Computed values

Within DFT-LDA, Cd2BaO3 (#164) (remark: without LO-TO splitting) is found to have a top optical phonon of 455 cm-1.
Within WC, fluorite-type Sn2Pt is found to have an energy of formation of -0.48 eV/atom.
Pd4W (#87) was studied in DFT-LDA, where its density of states within about 0.2 eV of the Fermi level equals 0.734 states/eV per atom.
Rh3Zr2Mg (#123) was studied in r2SCAN meta-GGA, where its density of states within about 0.2 eV of the Fermi level equals 0.544 states/eV per atom, its Drude plasma energy (mean over directions) equals 4.152 eV, its Drude plasma energy (in the basal plane) equals 4.738 eV, its Drude plasma energy (along c) equals 2.612 eV, its resistivity times mean free path, ρλ (mean over directions) equals 14.20 10⁻¹⁶ Ω m² and its resistivity times mean free path, ρλ (in the basal plane) equals 10.98 10⁻¹⁶ Ω m².
SrBa5S2Se4 (#12) was studied in r2SCAN meta-GGA, where its hole mass (harmonic mean over directions) equals 0.568 m_e and its energy of mixing from Ba3SSe2 and Sr3SSe2 in the P-3m1 structure equals 7.675 meV/atom.
Within DFT (PBEsol), AlCr2Mo (#225) is found to have a net moment of 0.73 μB/atom.
InIrHfMg (#216) was studied in r2SCAN meta-GGA, where its lowest optical phonon at the zone centre (negative if imaginary) equals 124.4 cm⁻¹, its mean electronic relative permittivity equals 17.64, its long-wavelength refractive index (mean over directions) equals 4.201 and its birefringence (extraordinary less ordinary index) equals 0.000.
HfMoGe2 (Imm2) was studied in HSE03, where its density of states within about 0.2 eV of the Fermi level equals 0.668 states/eV per atom and its mean Fermi velocity equals 2.709 10⁵ m/s.
ZrTaP (P-62m) was studied in AM05, where its volume equals 16.4 Å³/atom.
Sn3AgCa (#107) (in the unit cell of BaAgSn3) was studied in PBEsol+U, where its density of states within about 0.2 eV of the Fermi level equals 0.368 states/eV per atom.
ScK2CsP2O8 (#164) was studied in r2SCAN meta-GGA, where its volume equals 14.8 Å³/atom. When it is measured, the volume is 14.72 Å³/atom (293 K, diffraction).
Within PET-OMat-S (machine-learned potential), GaAu2AlBa (#119) is found to have a volume of 23.7 Å³/atom.
Within HSE06 hybrid DFT, NiRh2LaB (#123) is found to have a density of states within about 0.4 eV of the Fermi level of 0.151 states/eV per atom.
Cs5F4I (#12) was studied in PET-MAD-S 1.6 (machine-learned potential), where its lowest optical phonon at the zone centre (negative if imaginary) equals 28.05 cm⁻¹.
Al3Ga5N6As2 (#156) was studied in HSEsol, where its volume equals 13.2 Å³/atom.
Within r2SCAN meta-GGA, SnAuIn (#139) is found to have a density of 10.23 g/cm³, a mean distance to the nearest neighbour of 2.845 Å, a lattice constant a of 4.159 Å, a lattice constant c of 16.16 Å and a mean distance from the In site to its 12 nearest neighbours of 3.224 Å.